First-principles data

Ti$_8$Be$_6$Pb$_2$Sr$_7$O$_{31}$ (No. 5) was studied in r²SCAN, where its bulk elastic modulus equals 153 GPa.
Within r²SCAN, CaMgFe3Si3N8 (P-4) is found to have a bulk elastic modulus of 180 GPa.
Within r²SCAN, Ag$_3$Ac$_3$As$_4$ (No. 220) is found to have a bulk elastic modulus of 68 GPa.
Zr$_3$Si$_2$ (No. 127) was studied in GGA-PBEsol, where its bulk elastic modulus equals 142 GPa.
Within r²SCAN, Al$_2$Ta$_3$C (No. 213) is found to have a bulk elastic modulus of 219 GPa.
Within r²SCAN, TaSc$_2$N$_3$ (No. 12) is found to have a bulk elastic modulus of 259 GPa.
Within r2SCAN+U, VTiO$_3$ (No. 148) is found to have a bulk elastic modulus of 190 GPa.
Ir$_2$SrO$_4$ (No. 11) was studied in r²SCAN, where its bulk elastic modulus equals 133 GPa.
SnGe$_4$Se$_5$ (No. 160) was studied in r2SCAN+rVV10, where its bulk elastic modulus equals 38 GPa.
luzonite-type GaIn$_3$As$_4$ (No. 215) was studied in r2SCAN+rVV10, where its bulk elastic modulus equals 63 GPa.
ZrIn$_2$S$_5$ (No. 164) was studied in r2SCAN+rVV10, where its bulk elastic modulus equals 39 GPa.
Th4Fe3H22 (P-43m) was studied in r²SCAN, where its bulk elastic modulus equals 86 GPa.
Within r2SCAN+rVV10, MgBe2P2 (P-3m1) is found to have a bulk elastic modulus of 95 GPa.
NbTl$_3$S$_4$ (No. 217) was studied in r2SCAN+rVV10, where its bulk elastic modulus equals 28 GPa.
Sc6Au5 (Immm) was studied in r²SCAN, where its bulk elastic modulus equals 98 GPa.
ZnGaAsS (Pmm2) was studied in r²SCAN, where its bulk elastic modulus equals 74 GPa.
Within r²SCAN, Ga$_3$ZnCd$_2$As$_3$S$_3$ (No. 25) is found to have a bulk elastic modulus of 68 GPa.
CrZnKO$_4$F (No. 2) was studied in r²SCAN, where its bulk elastic modulus equals 38 GPa.
Within r²SCAN, HfO$_2$ (No. 61) is found to have a bulk elastic modulus of 200 GPa. Measurements on it find a bulk modulus of 220 GPa (at room temperature, by x-ray diffraction under pressure).
Zr2B2C (P63/mmc) was studied in GGA-PBEsol, where its bulk elastic modulus equals 241 GPa.
Within r2SCAN+rVV10, NbAgN$_2$ (No. 166) is found to have a bulk elastic modulus of 191 GPa.
Within r2SCAN+rVV10, CaSn2S4 (Cmmm) is found to have a bulk elastic modulus of 59 GPa.
Zn$_8$MgCa$_5$O$_2$N$_8$ (No. 166) was studied in r²SCAN, where its bulk elastic modulus equals 134 GPa.
LiSbSe2 (Fd-3m) was studied in r²SCAN, where its bulk elastic modulus equals 42 GPa.
Ru$_2$TaGd (No. 225) was studied in r²SCAN, where its bulk elastic modulus equals 185 GPa.
Rh$_6$VO$_{24}$P$_5$ (No. 5) was studied in r²SCAN, where its bulk elastic modulus equals 120 GPa.
Within r²SCAN, Be$_8$CuNi$_4$ (No. 166) is found to have a bulk elastic modulus of 169 GPa.
FeEu$_2$H$_6$ (No. 225) was studied in r²SCAN, where its bulk elastic modulus equals 60 GPa.
CsSnBi (P63mc) was studied in r²SCAN, where its bulk elastic modulus equals 21 GPa.
Within r²SCAN, C14 Laves phase Tc$_2$Th (treated as non-magnetic) is found to have a bulk elastic modulus of 171 GPa.
Within r²SCAN, TcTa$_3$ (No. 129) is found to have a bulk elastic modulus of 235 GPa.
Ca6LaPt3 (P63mc) was studied in r²SCAN, where its bulk elastic modulus equals 38 GPa.